Simulation summary

## orthorhombic PdPt₂Ni (space group Pmmm, orthorhombic), uniaxial strain ∥ [010]: -1.2%
PBE results
cell length a: 2.757 Å
unit-cell edge length b: 3.762 Å
c-axis length: 5.571 Å
crystallographic density D_x: 15.96 g/cm³
avg. NN distance r_NN: 2.687 Å
shortest bond length from Pd to its first coordination sphere: 2.750 Å

## hexagonal SnSiO₄ (space group P6̄m2, hexagonal)
PBEsol results
electron effective mass: 0.55 m_e

## cubic WSi₂ (space group Fm3̄m, cubic)
PBE results
ΔH_f: 0.52 eV atom⁻¹
experimental value: WSi2 (I4/mmm): formation enthalpy = -22.168 kcal/mol, or -0.32043 eV/atom (298 K)

## α-quartz GeO₂ (space group P3₁21, trigonal)
LDA results
theoretical bandgap energy: 3.29 eV
experimental value: band gap = 6.6 eV (hexagonal, quartz type)

## cubic SnSi₇ (space group P4̄3m, cubic), +1% (001) biaxial strain
PET-OMAD-S (machine-learned potential) results
average volume per atom: 21.8 Å3/atom

## GaAlAsSb (space group R3m)
PET-MAD-S 1.6+D3(BJ) (machine-learned potential) results
remark: without LO-TO splitting
maximum zone-center phonon frequency (no LO-TO splitting): 334 cm⁻¹

## monoclinic Ga₅AlN₆ (space group Cm, monoclinic), (010) biaxial strain, ε_∥ = +2.4%, ε_⊥ = 0
HSE06@PBE results
theoretical bandgap energy: 2.89 eV

## monoclinic Ga₃AlAs₃P (space group Pm, monoclinic)
PBE results
theoretical bandgap energy: 0.97 eV

## hexagonal CrNiAs (space group P6̄2m, hexagonal), -2.4% (0001) biaxial strain
PBEsol results
magnetic moment: 0.90 μB/atom
experimental value: CrNiAs (P-62m): net moment = 0.37 μB/atom (at 4.2 K, from magnetisation, by an Arrott plot, on a polycrystal)

## trigonal NbWMo (space group P3m1, trigonal), -2% (0001) biaxial strain
PBEsol results
strain perpendicular to the (0001) plane: 2.397 %

## orthorhombic WMo₃Te₈ (space group Imm2, orthorhombic), +1% axial strain along [100] at fixed cross-section
rev-vdW-DF2 results
theoretical direct gap E_g,dir: 0.943 eV

## monoclinic PtNiCu₂ (space group C2/m, monoclinic), (010) biaxial strain, ε_∥ = +3%, ε_⊥ = 0
PBE results
DOS(E_F): 0.631 states/eV per atom
average electron speed at the Fermi level: 4.402 10⁵ m/s
⟨σ_∥⟩ (tension positive): 10.48 GPa

## trigonal MgZn₂S₂Se (space group P3m1, trigonal)
PBE results
ΔH_f: -0.92 eV atom⁻¹

## GeC (space group P63/mmc)
optB86b-vdW results
average volume per atom: 17.9 Å3/atom

## hexagonal BaCl₂
r2SCAN+rVV10 results
remark: doubtful: it includes the strain energy of another functional's geometry
energy difference ΔE with respect to the Pnma phase: 1.60 meV atom⁻¹

## monoclinic PdPtGeSi (space group Pm, monoclinic), -1.5% (100) biaxial strain
PBE results
DOS(E_F): 0.265 states/eV per atom
total energy per atom referenced to zero strain: 4.442 meV atom⁻¹
⟨σ_∥⟩ (tension positive): -3.091 GPa